With PBEsol+D3, we obtain for monoclinic SiGe$_{2}$N$_{4}$ (space group No. 11) a calculated E$_{g}$ of 2.9 eV.

With HSE06@PBE, we obtain for an atomically thin sheet of monoclinic ZrSn$_{3}$S$_{8}$ (space group No. 10) (number of layers: 2) a calculated E$_{g}$ of 1.8 eV.

With r2SCAN meta-GGA, we obtain for a (001)-oriented surface of orthorhombic strontium hydride (t$_{film}$ = 18.0 Å) a calculated E$_{g}$ of 3.6 eV.

Calculations on a thin (010)-oriented layer of CoFe (thickness ≈ 8 Å, indexed as {110} in the underlying cubic cell, Ru substituted for the outermost Fe) with optB86b-vdW yield a calculated E$_{g}$ of 0.0 eV.

With HSEsol, we obtain for an atomically thin sheet of rhombohedral zinc thiogallate (space group No. 166) (number of layers: 2) a calculated E$_{g}$ of 2.1 eV.

With DFT (PBE), we obtain for a (010)-oriented surface of monoclinic Mg$_{2}$CdHgTe$_{4}$ (space group No. 8) (t$_{film}$ = 4.7 Å) a calculated E$_{g}$ of 2.1 eV.

Calculations on a (11$\bar{2}$0)-oriented surface of trigonal GeSi$_{5}$ (space group No. 156) (5.9 Å layer with hydrogen surface passivation) with HSEsol yield a calculated E$_{g}$ of 2.1 eV.

Calculations on the (11-20) surface of GaBSb2 (space group R3m) (6.1 Å film) with DFT (PBEsol) (remark: doubtful: the gap is so narrow that the bands may be crossed or inverted) yield a calculated E$_{g}$ of 0.0 eV.

In experiments on bulk HfS2 (hexagonal), the band gap is 2.0 eV (indirect). With MS2, we obtain for a sheet of HfS2 (space group P63/mmc) (4 layers) a calculated E$_{g}$ of 0.4 eV.

With r²SCAN0, we obtain for monoclinic InGa$_{2}$AsP$_{2}$ (space group No. 9) a calculated E$_{g}$ of 2.6 eV.

Experiment gives bulk Ag3Sb (phase not stated) a band gap of 0 eV (metallic, no gap). With PBE+D3(BJ), we obtain for the (100) surface of Ag3Sb (space group Pmmn) (9.6 Å film) a calculated E$_{g}$ of 0.0 eV.

Calculations on monoclinic Sn$_{3}$S$_{2}$Se$_{4}$ (space group No. 8) with HSE06@PBE yield a calculated E$_{g}$ of 1.2 eV.

Experimentally, bulk BaF2 (Fm-3m) has a band gap of 10.6 eV (probably a direct gap, at 298 K, by two-photon absorption). Calculations on a (111)-oriented surface of cubic barium fluoride (space group No. 225) (t$_{film}$ = 10.8 Å) with HSE06@PBE yield a calculated E$_{g}$ of 8.0 eV.

In the lab, bulk CuAlS2 (I-42d) shows a band gap of 3.6 eV (direct). With DFT (PBE), we obtain for the (110) surface of chalcopyrite CuAlS2 (space group I-42d) (9.4 Å film) a calculated E$_{g}$ of 1.5 eV.

With PBE+D3(BJ), we obtain for the (11-20) surface of Li4CdP2 (space group R-3m) (6.6 Å film) a calculated E$_{g}$ of 0.9 eV.

Calculations on Bi4Sb3As (space group R3m) with PW91 yield a calculated E$_{g}$ of 0.0 eV.

In the lab, bulk Cu2O (Pn-3m) shows a band gap of 2.2 eV (0 K). With HSE06 hybrid DFT, we obtain for a (111)-oriented surface of cuprite cuprous oxide (t$_{film}$ = 7.4 Å) a calculated E$_{g}$ of 1.9 eV.

In experiments on GeSe (Pnma), the band gap is 1.26 eV (nanostructure, 4 layers, diffuse reflectance). Calculations on a sheet of alpha-GeSe (space group Pnma) (2 layers) with HSE06@PBE yield a calculated E$_{g}$ of 1.5 eV.

Calculations on tetragonal HZO (space group No. 88) with DFT (PBEsol) yield a calculated E$_{g}$ of 4.2 eV.

When WSSe (R3m) is measured, the optical gap is 1.84 eV (film, 1 layer, photoluminescence band centre). Calculations on a sheet of WSSe (space group R3m) (3 layers) with r2SCAN meta-GGA yield a calculated E$_{g}$ of 0.6 eV.

Calculations on a (10$\bar{1}$0)-oriented surface of hexagonal Pd$_{2}$Ge (t$_{film}$ = 5.8 Å) with rev-vdW-DF2 yield a calculated E$_{g}$ of 0.0 eV.

With DFT (PBEsol), we obtain for triclinic HfZr$_{3}$O$_{8}$ (space group No. 1) a calculated E$_{g}$ of 3.9 eV.

As measured, bulk HfNCl (β, R-3m) has a band gap of 3.5 eV (indirect, approximate). Calculations on an atomically thin sheet of FeOCl-type hafnium nitride chloride (1 ML) with HSE03 yield a calculated E$_{g}$ of 3.1 eV.

When Mo0.5W0.5Se2 (monolayer, P63/mmc) is measured, the optical gap is 1.65 eV (monolayer, 12 K, photoluminescence). With PBE0@PBE, we obtain for an atomically thin sheet of orthorhombic WMoSe$_{4}$ (space group No. 51) (1 ML) a calculated E$_{g}$ of 2.8 eV.